Computed values

- Au1 Ba2 F2 Te2 (space group P-4m2), neutral V$_{Ba}$, 28-atom supercell: HSE06 density of states within about 0.4 eV of the Fermi level 0.408 states/eV per atom
- Ag1 Pd1 Pt2 Sc4 (space group R-3m), neutral Pt$_{Sc}$ (14-fold site), 32-atom supercell, elemental reference states: r2SCAN+rVV10 formation energy 0.3 eV
- Cu1 Ga1 Pt2 (space group I4/mmm), (100) face, 6.0 Å thick: r2SCAN surface energy 1.8 J/m²
- Cd1 Cu2 S2 Se2 Si1 (space group C2), Br$_{S}$, substitution level 1/8: HSE06 calculated widest gap near the Fermi level 1.550 eV, calculated gap between filled and empty levels 0.000 eV
- Hf3 Se8 Ti1 (space group R-3m), nanosheet, 1-layer-thick film: HSEsol calculated smallest direct gap 0.815 eV
- Ga1 In4 N5 (space group Imm2), neutral H$_{i}$, 30-atom supercell: HSE06 calculated widest gap near the Fermi level 0.595 eV, calculated gap between filled and empty levels 0.000 eV [observed: Ga0.2In0.8N (alloy, P63mc): band gap 0.98 eV (film, 10 K, photoluminescence)]
- Ba1 Cr1 O4 (space group Cmcm): PBEsol volume 17 Å³ per atom [observed: Ba1 Cr1 O4 (Pnma): volume 15.38 Å³/atom (diffraction)]
- HfGeO4 (space group I41/amd), (110) surface, 11.8 Å film: optB86b-vdW (remark: doubtful: it includes the strain energy of another functional's geometry) surface energy 1.4 J/m²